Simulation summary

* MnFe4Pt5 [P2/m]: r2SCAN+rVV10 (remark: not the ground state) calculated electronic band gap 0.00 eV
* Pb2BiNbO6 [P4/mmm]: PBEsol+U N(EF) 0.210 states/eV per atom
* TaW [Cmmm], (001) biaxial strain, ε = +1.2%: PET-OMat-S (machine-learned potential) (remark: without LO-TO splitting) ω_max(Γ) 182 cm⁻¹
* ordered Ba0.5Sr0.5PbO3 [Imm2], +4.5% shear deformation between [100] and [010]: PBE calculated electronic band gap 0.42 eV
* Cd2ZnS2Se [P3m1]: PBE lattice parameter a 4.130 Å, c-axis length 10.25 Å, density ρ 4.750 g/cm3, ⟨dNN⟩ 2.511 Å
* Ba3B2As4 [P2_12_12_1], (010) in-plane biaxial strain of +2%, no out-of-plane cell relaxation: PBEsol harmonic mean of the directional hole effective masses 1.792 m₀, average in-plane normal stress (+ tensile, − compressive) 1.159 GPa
* InGaO3 [R-3], -0.8% uniaxial strain along [1-100]: PBE lattice parameter a 5.266 Å, c-axis length 14.29 Å, density ρ 6.710 g/cm3, ⟨dNN⟩ 2.005 Å, shortest center-to-vertex distance in the O coordination polyhedron 1.973 Å, longest O–X distance (X = first-shell neighbor) 2.305 Å
* tungsten monophosphide (WP) [P-6m2]: PBEsol formation enthalpy -0.49 eV per atom
* PbSiGe2 [P-4m2]: r²SCAN lowest optical phonon frequency at Γ (imaginary shown as negative) 67.35 cm⁻¹
* Ti5C2N3 [R-3m], on the lattice of Zr5C2N3: PBE electronic DOS in a window of about ±0.2 eV centered on the Fermi energy 0.469 states/eV per atom
* alpha-LiFeO2-type lithium indate, (001) biaxial strain, ε = +2.4%: RPBE (remark: doubtful) harmonic mean of the directional hole effective masses 1.957 m₀
* aluminium antimonide (AlSb), [110] axis strained by -2.4%, remaining dimensions unchanged: r²SCAN lowest optical phonon frequency at Γ (imaginary shown as negative) 319.8 cm⁻¹, ⟨ε∞⟩ 10.09 [measured: unstrained AlSb (F-43m): electronic permittivity = 10.2 (optical dielectric constant)]
* CaMgAsCl [Pmm2]: PET-OMat-S (machine-learned potential) B0 36 GPa
* CuCoP [P-62m]: LDA calculated electronic band gap 0.00 eV
* CrFeB2 [I4_1md]: SevenNet-l3i5 (machine-learned potential) lowest optical phonon frequency at Γ (imaginary shown as negative) 138.8 cm⁻¹
* KMgYN2 [P-4m2]: HSE06@PBE calculated smallest direct gap 2.613 eV
* ordered AlTe0.25Se0.25S0.5 [P3m1], (0001) in-plane biaxial strain of +1.5%, no out-of-plane cell relaxation: HSE06 calculated electronic band gap 1.29 eV
* magnesium metasilicate (MgSiO3) [R32]: PBEsol+D3 me* 0.36 m₀
* tetragonal ZrOS [P4/nmm], -2% uniaxial strain along [110]: r²SCAN (remark: without LO-TO splitting) ω_max(Γ) 602 cm⁻¹
* HfMoTiN3 [P3m1]: PBEsol formation enthalpy -1.40 eV per atom
* Sr2VNbO6 [P4/mmm], (001) biaxial strain, ε = -2.25%: PBE atomic volume 12.2 Å³ per atom
* B2NP [R3m], (0001) biaxial strain, ε = +3%: PBE (remark: without LO-TO splitting) ω_max(Γ) 952 cm⁻¹
* CoIrPAs [Pmm2]: TPSS electronic DOS in a window of about ±0.2 eV centered on the Fermi energy 0.591 states/eV per atom
* scandium orthoniobate (ScNbO4) [Cmmm]: SevenNet-l3i5 (machine-learned potential) formation enthalpy -2.96 eV per atom
* Pb2CGe [P-4m2]: PBE+D3(BJ) lowest optical phonon frequency at Γ (imaginary shown as negative) 43.00 cm⁻¹
* D022 niobium trialuminide, +3.6% strain applied along the [001] axis: SevenNet-0 (machine-learned potential) lowest optical phonon frequency at Γ (imaginary shown as negative) 118.5 cm⁻¹
* gallium(III) antimonide (GaSb) [P4/mmm], cell parameters taken from AlSb: LDA (remark: without LO-TO splitting) ω_max(Γ) 112 cm⁻¹ [measured: unstrained GaSb (zinc blende, F-43m): highest zone-centre phonon = 225.6 cm⁻¹ (Raman scattering)]
* NiZn [P4/mmm], cell parameters taken from PdZn: PET-OMat-S (machine-learned potential) elastic tensor component C44 48.80 GPa, Poisson's ratio (Hill) 0.245, aggregate compressional wave velocity VP 3.429 km/s, polycrystalline transverse sound velocity 1.993 km/s, elastic-constant Debye temperature TD 270.3 K
* MoB-type tungsten monoboride, -2% strain applied along the [110] axis: SevenNet-0 (machine-learned potential) E(ε) − E(0) 1.251 meV atom⁻¹, uniaxial stress σ (positive in tension) -1.898 GPa
* TiVO4 [Pc], -2.25% strain applied along the [010] axis: PBEsol lattice parameter a 5.471 Å, b lattice parameter 4.458 Å, c-axis length 5.454 Å, density ρ 4.512 g/cm3, ⟨dNN⟩ 1.851 Å, shortest center-to-vertex distance in the Ti coordination polyhedron 1.852 Å
* InAl2SbAs2 [Imm2]: PET-OMAD-S (machine-learned potential) isotropic shear modulus μ (Hill approximation) 26.42 GPa, aggregate Young's modulus Y (VRH) 68.55 GPa, Poisson's ratio (Hill) 0.297, Vickers hardness predicted by an empirical model 3.989 GPa, aggregate compressional wave velocity VP 4.461 km/s, polycrystalline transverse sound velocity 2.396 km/s
* La2FeAlO6 [P4/mmm]: LDA magnetic moment per atom 0.13 μB/atom